Na2Mg(PO4)F (Pbcn): theory against experiment

Volume. Experiment gives 11.78 Å³/atom (diffraction). Calculations give 11.49 Å³/atom with r²SCAN.